Al5Ag (C2/m, No. 12), (100) facet, 21.0 Å film | r²SCAN+rVV10 | calculated band gap 0.00 eV
AlN (F-43m), (110) surface, 6.2 Å film | DFT (PBEsol) | calculated band gap 2.50 eV; vs experiment: bulk AlN (zincblende, F-43m): band gap 5.34 eV
GaVC2 (P63mc), (10-10) surface, 5.7 Å film | optB88-vdW | calculated band gap 0.59 eV
Zn2MnCa (P4/nmm, No. 129), (100) facet, 6.1 Å film | DFT (PBEsol) | calculated band gap 0.00 eV
ZrHf2Se5Te (Cm, No. 8), freestanding sheet, 2 layers | DFT-LDA | calculated band gap 0.00 eV
MnAu2 (I4/mmm), (001) surface, 4.3 Å film | r2SCAN meta-GGA | calculated band gap 0.00 eV
monoclinic HfO2 (P21/c, No. 14), (001) facet, 7.9 Å film | HSE06@PBE | calculated band gap 6.10 eV; vs experiment: bulk HfO2 (monoclinic, P21/c): band gap 5.7 eV
AgCl, thin (001)-oriented layer, about 11 Å thick, with K for the outermost Ag | PBE0@PBE | calculated band gap 3.76 eV
NiAs-type MgTe (P63/mmc), (10-10) surface, 10.9 Å film | HSE06 hybrid DFT | calculated band gap 2.10 eV; vs experiment: bulk MgTe (phase not stated): band gap 3.49 eV
AlGaInP3 (P3m1, No. 156), (11-20) facet, 4.0 Å film | DFT (PBE) | calculated band gap 2.06 eV
MgZnO2 (C2/m) | HSEsol | calculated band gap 3.99 eV; vs experiment: Mg0.5Zn0.5O (alloy): band gap 4.5 eV (film, metastable solid solution)
ZrHf2CaBa2O9 (Amm2, No. 38) | HSE06@PBE | calculated band gap 5.27 eV
bcc Fe (Im-3m), (110) surface, 3.9 Å film | DFT (PBE) | calculated band gap 0.00 eV; vs experiment: bulk Fe (Im-3m): band gap 0 eV (a metal, no gap)
FeC2N2S2 (C2/m, No. 12), freestanding sheet, 1 layer | DFT (PBEsol) | calculated band gap 0.00 eV; vs experiment: bulk FeC2N2S2 (C2/m): band gap 3.2 eV (powder, diffuse reflectance)
1T-CrTe2, freestanding sheet, 1 layer | rev-vdW-DF2 | calculated band gap 0.00 eV
Fe2AsCl (P4mm, No. 99), freestanding sheet, 2 layers | DFT (PBEsol) | calculated band gap 0.00 eV
ordered Sc0.6Al0.4N (C2/m, No. 12) | HSE06 hybrid DFT | calculated band gap 1.76 eV
Mo2VTiO8 (P-1, No. 2) | RPBE | calculated band gap 0.00 eV
face-centered cubic Li, (001) facet, 15.1 Å film | DFT (PBEsol) | calculated band gap 0.00 eV; vs experiment: bulk Li (phase not stated): band gap 0 eV (a metal, no gap)
Al3Cu2 (P-3m1, No. 164), (0001) facet, 20.2 Å film | revPBE | calculated band gap 0.00 eV
Bi2Ca, thin (001)-oriented layer, about 9 Å thick, with Sr for the outermost Ca | LDA (VWN) | calculated band gap 0.00 eV
PbSrCl4, thin (11-20)-oriented layer, about 8 Å thick ({110} on the underlying cubic axes) | PBE0@PBE | calculated band gap 5.52 eV
In2TeSe, sheet | PBE+D3(BJ) | calculated band gap 1.38 eV
CaCdAsI (Pmm2) | WC | calculated band gap 1.02 eV